{"formula": "monoclinic TiWNi2Si4", "sg": "P2/m, #10", "case": "2 GPa", "xc": "PBE", "unit-cell parameter a [Å]": 4.524, "lattice parameter b [Å]": 3.379, "cell parameter along the c axis [Å]": 6.939, "density [g/cm3]": 7.223, "avg. NN distance rNN [Å]": 2.408, "shortest Ni–neighbor distance in the first coordination shell [Å]": 2.341}
{"formula": "W2S3Te", "sg": "P-6m2", "case": "P3m1 order with 15% unlike pairs", "xc": "HSE06", "theoretical band gap Eg [eV]": 0.3}
{"formula": "eta-AuSn4", "sg": "Ccce, #68", "case": "+1% biaxial strain parallel to (001), zero out-of-plane strain", "xc": "PBEsol+D3(BJ)", "DOS near EF (about ±0.2 eV) [states/eV per atom]": 0.465}
{"formula": "rhombohedral Sb2SeTe2", "sg": "R3m, #160", "case": "+2% uniaxial deformation along [11-20]", "xc": "r²SCAN+D3(BJ)", "remark": "doubtful: the k-points may have missed a band edge, or a crossing of bands", "theoretical band gap Eg [eV]": 0.5, "measured": "unstrained Sb2SeTe2 (alloy, R-3m): band gap 0.42 eV (98 K, FTIR)"}
{"formula": "tetragonal LaTaO4", "sg": "P-4m2, #115", "xc": "LDA", "ΔHf [eV atom⁻¹]": -3.3}
{"formula": "rhombohedral Pd6GeBi", "sg": "R-3m, #166", "xc": "r2SCAN", "DOS near EF (about ±0.2 eV) [states/eV per atom]": 0.513}
{"formula": "δ′-NbN", "xc": "r2SCAN", "wavenumber of the lowest-lying optical phonon at the Brillouin zone centre (negative if imaginary) [cm^-1]": 174.8}
{"formula": "HgZnS2", "sg": "P-3m1", "xc": "PBEsol+D3(BJ)", "remark": "doubtful: it relaxed to a cell whose proportions differ from the given one's by over 8%", "wavenumber of the lowest-lying optical phonon at the Brillouin zone centre (negative if imaginary) [cm^-1]": -62.16}
{"formula": "hexagonal ScFeGe", "sg": "P-62m, #189", "case": "-0.8% uniaxial deformation along [0001]", "xc": "PBE", "unit-cell parameter a [Å]": 6.497, "cell parameter along the c axis [Å]": 3.934, "density [g/cm3]": 6.007, "avg. NN distance rNN [Å]": 2.580, "shortest Fe–neighbor distance in the first coordination shell [Å]": 2.464, "longest Fe–X distance (X = first-shell neighbor) [Å]": 2.575, "measured": "unstrained ScFeGe (P-62m): a = 6.532, c = 3.874 Å (2 K, neutron powder diffraction)"}
{"formula": "hexagonal ZrPd6Ge3Si3", "sg": "P-6m2, #187", "xc": "PET-OMat-S (machine-learned potential)", "volume per atom [Å3/atom]": 16}
{"formula": "tetragonal ordered Sn0.25Si0.25Ge0.5", "sg": "I-42d, #122", "case": "-1% uniaxial deformation along [001]", "xc": "PBE", "wavenumber of the lowest-lying optical phonon at the Brillouin zone centre (negative if imaginary) [cm^-1]": 63.62}
{"formula": "trigonal ZrSiC2", "sg": "P3m1, #156", "xc": "PBE", "remark": "doubtful", "average electron effective mass [m_e]": 0.54}